DFT results

BaCu₂Al (R3̄m, no. 166), uniaxial strain ε = +0.75% along [0001] | PET-MAD-S 1.6 (machine-learned potential) | mean atomic volume 23.2 Å³/atom
Cd₃HgZn₂Te₆ (P3m1, no. 156), at 0.5 gigapascals | vdW-DF-C09 | mean atomic volume 32.4 Å³/atom
Ti₄GeC₂S (P6̄m2, no. 187) | PET-OMat-S (machine-learned potential) | mean atomic volume 13.0 Å³/atom
TaNO (I41md), -0.75% biaxial strain in the (001) plane | BEEF-vdW | mean atomic volume 13.4 Å³/atom [experiment: unstrained TaNO (P21/c): volume 10.76 Å³/atom (diffraction)]
AlSb (Pa-3) | AM05 | mean atomic volume 26.6 Å³/atom [experiment: AlSb (F-43m): volume 28.86 Å³/atom (diffraction)]
Sc₃PtIn₂ (P4/mmm, no. 123) | HSE06 | mean atomic volume 21.0 Å³/atom
In₂BAl₂Sb₅ (Imm2, no. 44) | PBEsol | mean atomic volume 28.5 Å³/atom
TaIrAuNi (I4̄m2, no. 119) | MACE-MPA-0 (machine-learned potential) | mean atomic volume 15.0 Å³/atom
CSe (Pnma, no. 62), at 1 gigapascals | vdW-DF2 | mean atomic volume 27.3 Å³/atom
ordered Mg₀.₂Hg₀.₈Se₀.₂Te₀.₈ (Imm2, no. 44), at 2 gigapascals | LDA | mean atomic volume 31.1 Å³/atom
Ca2Pd3Si (R-3m) | SCAN+rVV10 | mean atomic volume 17.8 Å³/atom
ZB InP | AFQMC | mean atomic volume 25.2 Å³/atom [experiment: volume 25.27 Å³/atom (diffraction)]